DFT results

AM05 gives Fe2PBr (space group R-3m) a net magnetization of 0.50 Bohr magnetons per atom.
PET-OMAD-S (machine-learned potential) gives ZrN (space group Fm-3m) (at 9 GPa) an average volume per atom of 11.4 Å^3/atom. Experiment gives ZrN (Fm-3m) at ambient pressure a volume of 11.99 Å³/atom (diffraction).
GGA-PBE gives the hafnium zirconium nitride HfZrN2 (space group P-6m2) (+0.8% biaxial strain parallel to (0001)) a density of states within about 0.2 eV of the Fermi energy of 0.262 states/eV per atom, an E(ε) − E(0) of 2.577 meV/atom and a mean biaxial stress (tension positive) of 4.624 GPa.
PET-OMat-S (machine-learned potential) predicts that the titanium palladium silicide TiPdSi2 (space group Pmmm) (remark: without LO-TO splitting) has a highest optical phonon frequency at Γ of 345 cm⁻¹.
SCAN predicts that PbSiSb2 (space group R3m) (in the PbSiBi2 lattice) has a theoretical Eg of 0.00 eV.
GGA-PBEsol predicts that a sheet of MoReS3Se (remark: doubtful) has a work function of 4.25 eV.
GGA-PBEsol predicts that a two-dimensional (2D) nanosheet of BiSbTe3 has a harmonic average of the effective mass of holes over crystal directions of 0.475 m_0.
r²SCAN predicts that Co3Ti3Ge2Si (space group P-6) (+3.6% axial strain along [1-100] at fixed cross-section) has a ⟨dNN⟩ of 2.429 Å, a shortest bond length from Si to its first coordination sphere of 2.313 Å and a distance from Si to its farthest first-shell neighbor of 2.600 Å.
MACE-MPA-0+D3(BJ) (machine-learned potential) gives Mg3H4O5 (space group P-3m1) an incompressibility of 75 GPa.
HSE06@PBE predicts that the lanthanum bismuth aluminum oxide LaBiAl2O6 (space group R32) has a theoretical Eg of 3.87 eV.
AM05 gives InBNSb (space group P3m1) a density of states within about 0.2 eV of the Fermi energy of 0.132 states/eV per atom.
PW91 predicts that NBT (space group P4mm) (+1% biaxial strain parallel to (001)) has an E(ε) − E(0) of 0.744 meV/atom and a mean biaxial stress (tension positive) of 0.990 GPa.
MACE-MPA-0 (machine-learned potential) gives GeSi2N4 (space group Pm) (under biaxial strain of +3% in the (001) plane, other dimensions fixed) an E(ε) − E(0) of 28.94 meV/atom and a mean biaxial stress (tension positive) of 12.68 GPa.
MEAM (force field) predicts that the Pd-Ni compound PdNi2 (space group P63/mmc) (pressure: 7.5 GPa) has an average volume per atom of 12.3 Å^3/atom.
vdW-DF-cx gives AuCu3-type YIn3 (space group Pm-3m) an elastic stiffness constant C44 of 32.94 GPa, a Poisson's ratio (Voigt–Reuss–Hill average) of 0.288, an isotropic aggregate VP of 3.702 km s⁻¹, a transverse wave speed cT in a polycrystalline solid of 2.022 km s⁻¹ and a Debye temperature from elastic constants of 232.2 K.
mBJ predicts that the yttrium scandium aluminum nitride YScAlN3 (space group Imm2) (+3.6% biaxial strain parallel to (001)) (remark: doubtful) has an average electron effective mass of 0.44 m_0.